{"formula": "ScPdAg", "sg": "I4mm, #107", "case": "constrained to the ScAuAg lattice", "xc": "PBEsol", "bulk resistivity × MFP, basal plane [10⁻¹⁶ Ω m²]": 13.20, "(ρλ)_c [10⁻¹⁶ Ω m²]": 11.17}
{"formula": "NbRu₂Ge", "sg": "Fm3̄m, #225", "xc": "PBEsol", "V/N [Å³/atom]": 14}
{"formula": "Pt₂Se₃Te", "sg": "P3m1, #156", "xc": "rVV10", "lowest zone-center optical phonon frequency (negative if imaginary) [cm-1]": 33.45}
{"formula": "Ti₄GeSi₇", "sg": "P4mm, #99", "case": "constrained to the W₄GeSi₇ lattice", "xc": "LDA", "calculated E_g [eV]": 0.0}
{"formula": "VTaRh₆", "sg": "P4/mmm, #123", "xc": "PBEsol+SOC", "DOS within ~0.2 eV of E_F [states/eV per atom]": 0.536}
{"formula": "BaCu₂Se₂", "sg": "P3̄m1, #164", "case": "constrained to the SrCu₂Se₂ lattice", "xc": "HISS+SOC", "calculated E_g [eV]": 2.1, "experiment": "unstrained BaCu2Se2 (Pnma): band gap 1.8 eV (powder, 295 K, diffuse reflectance)"}
{"formula": "Ag2ZnGeTe4", "sg": "I-42m", "xc": "MS-PBEl", "DOS within ~0.4 eV of E_F [states/eV per atom]": 0.181}
{"formula": "BeZn2SeTeS", "sg": "Cm", "xc": "HSE06", "V/N [Å³/atom]": 22}
{"formula": "KPtO₆I", "sg": "P312, #149", "xc": "LDA", "V/N [Å³/atom]": 15}
{"formula": "CaCd₂ZnSe₄", "sg": "R3m, #160", "xc": "LDA", "V/N [Å³/atom]": 27}
{"formula": "Co₂Pt₂CuAl", "sg": "P4mm, #99", "xc": "r²SCAN", "formation energy from the elements [eV atom⁻¹]": -0.2}
{"formula": "ZrTi3Pd2", "sg": "Amm2", "xc": "r²SCAN", "formation energy from the elements [eV atom⁻¹]": -0.4}
{"formula": "Ti₅In", "sg": "P6̄2m, #189", "case": "(0001) plane strained biaxially by +1%", "xc": "r²SCAN", "remark": "without LO-TO splitting", "highest Γ-point phonon frequency [cm-1]": 250}
{"formula": "FrRbK2OI2", "sg": "I4mm", "xc": "r2SCAN+D3(BJ)-ATM", "remark": "without LO-TO splitting", "highest Γ-point phonon frequency [cm-1]": 270}
{"formula": "RbMgAuSe₂", "sg": "P2/c, #13", "xc": "SevenNet-l3i5 (machine-learned potential)", "formation energy from the elements [eV atom⁻¹]": -1.0}
{"formula": "RbSnAlF₆", "sg": "P1, #1", "xc": "SG4", "hole eff. mass (directional harmonic avg.) [mₑ]": 2.125}
{"formula": "Ti4C3N", "sg": "Cmmm", "xc": "r²SCAN", "resistivity ρ at 300 K [uOhm cm]": 13}
{"formula": "KTO", "sg": "R3̄, #148", "xc": "HSE06", "calculated E_g [eV]": 5.6, "experiment": "KTaO3 (perovskite): band gap 3.5 eV (indirect)"}
{"formula": "PtNiCu₂", "sg": "I4/mmm, #139", "xc": "vdW-DF2", "remark": "doubtful", "Fermi velocity averaged over the Fermi surface [10⁵ m/s]": 2.541}
{"formula": "TiGe", "sg": "P2₁3, #198", "xc": "PBEsol+DMFT", "calculated E_g [eV]": 0.0}
{"formula": "In₄AlP₃Sb₂", "sg": "Imm2, #44", "case": "at a pressure of 6 GPa", "xc": "r²SCAN", "V/N [Å³/atom]": 26}
{"formula": "Ti₂NiGa", "sg": "P4/mmm, #123", "xc": "MACE-MPA-0 (machine-learned potential)", "Hill-averaged shear modulus G_H [GPa]": 49.03, "Young's modulus (Voigt–Reuss–Hill average) [GPa]": 130.7, "elastic stiffness constant C11 [GPa]": 171.5, "elastic stiffness constant C12 [GPa]": 94.35, "elastic stiffness constant C13 [GPa]": 117.2, "elastic stiffness constant C33 [GPa]": 179.5}
{"formula": "MgHgZnSe₃", "sg": "Pmm2, #25", "xc": "PET-OMat-S (machine-learned potential)", "formation energy from the elements [eV atom⁻¹]": -0.7}
{"formula": "La2AuAg3", "sg": "Pmm2", "case": "at 4 GPa", "xc": "r²SCAN", "calculated E_g [eV]": 0.0}